Computed values

When monoclinic strontium thorium hafnium oxide (Sr₂ThHfO₆) [#14] is calculated with DFT-HSE06, the computed band gap Eg is 6.14 eV.
When monoclinic FeCrO₄F [#15] is calculated with r²SCAN+U, the spin polarisation of the current along its most favourable direction is 0.0 %, the largest altermagnetic splitting between spin-up and spin-down bands is 0.00 eV, the average altermagnetic (AM) splitting of opposite-spin bands is 0.000 eV and the E(lowest non-altermagnetic order) − E(lowest altermagnetic order) is -1.4 meV per magnetic atom.
When rhombohedral strontium thorium protactinium oxide (Sr₂Th₃Pa₂O₁₃) [#166] is calculated with DD-r²SCANH with spin-orbit coupling, the computed band gap Eg is 4.57 eV.
We ran DFT-PBEsol on NaRh2GeAs [Pnma] and found that its ΔEf is -0.53 eV atom⁻¹.
When monoclinic TlCuPdPtO₄ [#12] is calculated with HSE06+D3, the ΔEf is -0.57 eV atom⁻¹.
When cubic ordered K₀.₅Na₀.₅F [#227] is calculated with r²SCAN+rVV10, the average volume per atom is 15.0 Å3/atom.
When tetragonal lithium niobium tungsten oxide (LiNbWO₆) [#113] is calculated with GW (G0W0 from r²SCAN), the computed band gap Eg is 4.05 eV.
We ran DFT-PBE on Rb3MnO4 [I-42m] and found that its average volume per atom is 21.7 Å3/atom.
When LuB2C2 [P4/mbm] is calculated with DFT-PBE, the computed band gap Eg is 0.00 eV. As measured, LuB2C2 (phase not stated) has a band gap of 0 eV (a metal, no gap).
We ran DFT-r2SCAN on BiPd4Te3 [P-6m2] and found that its modulus of rigidity is 24 GPa and its Young's modulus is 66 GPa.
When rhombohedral Rb₃Au₃Bi₂ intermetallic [#166] is calculated with r²SCAN+rVV10, the net magnetization is 0.00 μB per atom.
When rhombohedral yttrium scandium oxide (Y₃ScO₆) [#148] (temperature: 2400) is calculated with PET-MAD, by classical dynamics at 300 K, the linear thermal expansivity at 300 K by molecular dynamics using a universal machine-learned force field is 9.1 ×10⁻⁶ K⁻¹.
When monoclinic yttrium bismuth chloride (YBiCl₆) [#11] is calculated with DFT-HSE06, the computed direct band gap is 4.30 eV.
When tetragonal nickel beryllium hydride (Ni₂BeH) [#119] is calculated with DFT-PBE, the net magnetization is 0.00 μB per atom.
We ran DFT-r2SCAN on orthorhombic RbClO₄ [#52] and found that its average volume per atom is 17.9 Å3/atom. As measured, RbClO4 (Pnma) has a volume of 16.82 Å³/atom (diffraction).
We ran DFT-HSE06 on trigonal Bi₂O₂Se [#147] and found that its computed band gap Eg is 2.19 eV.